Compound & Symmetry & System & Theory & Remark & Result & observed \\
\hline
RbUO3Cl & P21/m & +3% uniaxial strain along [100], other dimensions held & r2SCAN & - & static dielectric constant 10 & - \\
orthorhombic CoNiSi$_{4}$ & Pmmn & ε$_{biax}$ = +3% in the (100) plane & MACE-MPA-0 (machine-learned potential) & - & volume 14 Å³/atom & - \\
tetragonal La & I4/mmm & - & PBEsol & - & volume 34 Å³/atom & La (Fm-3m): volume 37.13 Å³/atom (diffraction) \\
trigonal V$_{2}$TiSi$_{2}$C$_{5}$ & P3m1 & - & PET-OMat-S (machine-learned potential) & - & elastic constant C44 30.72 GPa; Poisson's ratio (Hill average) 0.350; longitudinal speed of sound in a polycrystal 8.356 km/s; transverse speed of sound in a polycrystal 4.014 km/s; elastic Debye temperature 595.3 K & - \\
InO & Immm & - & LDA (VWN) & - & calculated smallest direct gap 0.422 eV & - \\
hexagonal AlMnLa$_3$S$_7$ & No. 173 & spin-restricted & PBEsol & doubtful: two programs disagree under PBEsol & energy relative to the ferromagnetic start 447.3 meV per Mn atom & - \\
1T-VTe2 & P-3m1 & spins alternating (10-10) planes & rev-vdW-DF2 & - & density of states within about 0.4 eV of the Fermi level 0.829 states/eV per atom; largest spin moment on one atom 1.026 μB; energy relative to the ferromagnetic start -0.71 meV per V atom & - \\
1T-NbSe$_{2}$ & - & - & HSE06+D3(BJ) & - & density of states within about 0.2 eV of the Fermi level 0.415 states/eV per atom; mean Fermi velocity 6.553 10⁵ m/s & - \\
orthorhombic Ag$_{2}$Al & Cmcm & - & r2SCAN & - & formation energy -0.1 eV/atom & - \\
Pt3PdCo4 & P4mm & - & EAM (force field) & without LO-TO splitting & highest zone-center phonon 272 cm-1 & - \\
trigonal InGa$_{5}$AsSb$_{5}$ & P3m1 & under uniaxial strain of -1.2% in the [0001] direction & HSE06 & - & calculated band gap 0.6 eV & - \\
Ti2FeIrCo2Al2 & P-4m2 & - & PBEsol & - & bulk modulus 213 GPa & - \\
orthorhombic MgZn$_{3}$STe$_{3}$ & Amm2 & +2% [100] uniaxial strain, lateral dimensions fixed & r2SCAN & - & electron effective mass 0.15 m_e & - \\
tetragonal BaRhIrSn$_{2}$ & I-4m2 & ε$_{biax}$ = +1.2% in the (100) plane & HSE06 & - & density of states within about 0.2 eV of the Fermi level 0.254 states/eV per atom; energy relative to the unstrained cell 2.538 meV/atom; mean in-plane stress, positive in tension 1.428 GPa & - \\
tetragonal Pd$_{7}$Al & I4/mmm & ε$_{biax}$ = +1.6% in the (001) plane, all other strains zero & r2SCAN & - & mean distance to the nearest neighbour 2.743 Å; shortest distance from Pd to its first shell of neighbours 2.726 Å; longest distance from Pd to its first shell of neighbours 2.838 Å & - \\
monoclinic NbSn$_{2}$Te$_{6}$ & C2/m & - & rev-vdW-DF2 & - & formation energy -0.2 eV/atom & - \\
Mg3HgZnSe5 & R3m & - & PET-MAD-S 1.6 (machine-learned potential) & - & elastic constant C44 15.93 GPa; Poisson's ratio (Hill average) 0.338; longitudinal speed of sound in a polycrystal 3.959 km/s; transverse speed of sound in a polycrystal 1.957 km/s; elastic Debye temperature 220.0 K & - \\
hexagonal FeSi & P6$_{3}$/mmc & starting from the wurtzite structure & r2SCAN & - & density of states within about 0.2 eV of the Fermi level 0.723 states/eV per atom; mean Fermi velocity 3.947 10⁵ m/s; spin polarisation near the Fermi level -51.44 %; largest spin moment on one atom 2.000 μB & - \\
hexagonal ZrV$_{3}$C$_{2}$N$_{2}$ & P-6m2 & - & PET-OMat-S (machine-learned potential) & - & lowest optical phonon at the zone centre (negative if imaginary) 126.6 cm⁻¹ & - \\
monoclinic NaLiMgZrSe$_{4}$ & P2/m & under uniaxial strain of -1% in the [100] direction & revPBE0 & - & calculated band gap 2.0 eV & - \\
tetragonal VFe$_{2}$Ni$_{5}$ & I4/mmm & - & SCAN+rVV10 & doubtful: it includes the strain energy of another functional's geometry & formation energy -0.1 eV/atom & - \\
triclinic C$_{16}$H$_{11}$BrO & P1 & - & rVV10 & - & hole mass (harmonic mean over directions) 2.474 m_e & - \\
hexagonal GaAlTe$_{2}$ & P-6m2 & - & r²SCAN+D3(BJ) & - & volume 31 Å³/atom & - \\
La6Co2Pd & P-31m & - & HSE06 & - & density of states within about 0.2 eV of the Fermi level 0.722 states/eV per atom & - \\